Simulation summary

| crystal | symmetry | system | method | remark | computed bandgap [eV] | measured |
|---|---|---|---|---|---|---|
| Mg2Zn2Se3Te | Pm | - | vdW-DF | - | 1.35 | - |
| WS₂ (tungsten disulphide) | P6₃/mmc | sheared by +3% between the [112̄0] and [0001] axes | HSE06@PBE | - | 1.33 | unstrained WS2 (P63/mmc): band gap = 1.35 eV (indirect) |
| ordered SrTi₀.₅Zr₀.₅O₃ | P4/mmm | - | WC | - | 1.84 | - |
| Sc₅YN₆ | Pmmm | - | DFT-PBEsol | - | 0.00 | - |
| V₃CrO₆ | R3m | - | DFT-PBE | - | 0.00 | - |
| HgCdSbCl | P3m1 | under an applied pressure of 0.5 GPa | PBE+D4 | - | 0.00 | - |
| MoSe₃ (molybdenum triselenide) | P2₁/m | - | mBJ | - | 0.20 | - |
| ordered Sn₀.₂₅Ge₀.₂₅Si₀.₅O₂ | P3 | +2.4% isotropic strain within the (0001) plane | revPBE+D3(BJ) | - | 3.60 | - |
| MoTi₄N₅ | R3̄m | under uniaxial strain of -1.5% in the [0001] direction | DFT-PBE | - | 0.00 | - |
| SnSi7 | P-43m | +1.5% uniaxial strain along [110], other dimensions held | DFT-PBEsol | doubtful: the gap is so narrow that the bands may be crossed or inverted | 0.07 | - |
| InCuAu | F4̄3m | lattice fixed to that of AuAgIn | DFT-r2SCAN | - | 0.00 | - |
| ordered Hf₀.₅Zr₀.₅S₂ | I4̄m2 | - | PBE0@PBE | - | 1.93 | - |
| PtSnS₄ | - | freestanding sheet | HSE06@PBE | - | 2.11 | - |
| SiO₂ (silicon dioxide) | P4₁2₁2 | under an applied pressure of 4 GPa | PBE0@PBE | - | 8.63 | SiO2 (quartz, P3121) at ambient pressure: band gap = 9.0 eV (approximate) |
| m-zirconium dioxide | - | - | DFT-HSE06 | - | 5.22 | band gap = 5.5 eV |
| Hf2ZrTaO8 | Pmm2 | +1% biaxial strain in the (001) plane | revTPSS | - | 0.00 | - |
| WO₃ (tungsten(VI) oxide) | P4/nmm | - | HSE06@PBE | - | 2.19 | WO3 (P21/c): band gap = 2.6 eV (bulk) |
| NbTaO₅ | C2/m | uniaxial strain ∥ [010]: +2%, transverse dimensions constant | BLYP | - | 1.63 | - |
| TlBr (thallium(I) bromide) | F4̄3m | lattice fixed to that of TlCl | HSE06@PBE | - | 3.38 | unstrained TlBr (CsCl type, Pm-3m): band gap = 2.68 eV (indirect) |
| GaBaLi₃Te₄ | P4̄3m | - | DFT-HSE06 | - | 2.14 | - |
| B20 RuGe | - | - | GW (G₀W₀@PBE) | doubtful: the step to a band edge, which was taken from another method's bands, may not hold here | 0.29 | band gap = 0.15 eV (B20 cubic, ceramic, electrical resistivity) |
| CoCdF₄ | Cmmm | spin-restricted | revPBE+U | - | 0.00 | - |
| CsRbPdIBr5 | Imm2 | +1.5% shear strain between [010] and [100] | HSE06@PBE | - | 1.06 | - |
| Ta2O5 | Pmm2 | +3.6% biaxial strain in the (001) plane | PBE0@PBE | - | 4.27 | unstrained Ta2O5 (phase not stated): band gap = 3.9 eV |
| In₃AsSb₂ | I4̄m2 | - | PBEsol+D3(BJ) | - | 0.00 | - |
| InTlSeTe | Ima2 | +1% isotropic strain within the (010) plane | rSCAN | - | 0.77 | - |
| WHfO₅ | I4mm | - | DFT-PBEsol | - | 1.48 | - |
| zinc-blende gallium(III) arsenide | - | -2% isotropic strain within the (001) plane | DFT-PBE | - | 0.22 | unstrained GaAs (zincblende, F-43m): band gap = 1.4 eV |
| HfTiGe2 | Cmmm | -1.5% uniaxial strain along [010] | DFT-PBEsol | - | 0.00 | - |
| Fe₂Ti₂Ba₂As₄O | I4/mmm | - | rev-vdW-DF2 | doubtful | 0.00 | band gap = 0 eV (a metal, no gap) |
| WC-type niobium mononitride | - | -2.4% isotropic strain within the (0001) plane | RPBE | - | 0.00 | unstrained NbN (phase not stated): band gap = 0 eV (a metal, no gap) |
| SnSi₂C₃ | P3m1 | - | HSE06@PBE | - | 1.27 | - |